| formula | space group | case | functional | volume per atom [Å³ per atom] | lab value |
|---|---|---|---|---|---|
| Co3NiSi8 | Pmmm | - | GFN1-xTB (tight binding) | 13.9 | - |
| LaScO3 (lanthanum scandium oxide) | P3m1 | - | r2SCAN+rVV10 | 13.7 | LaScO3 (Pnma): volume 13.31 Å³/atom (diffraction) |
| monoclinic CoSb2 | P21/c | +1.2% uniaxial strain along [100] | PBEsol | 19.6 | - |
| Y2CoAgBi2 | R3m | (0001)-plane biaxial strain: -2% | PBEsol | 23.0 | - |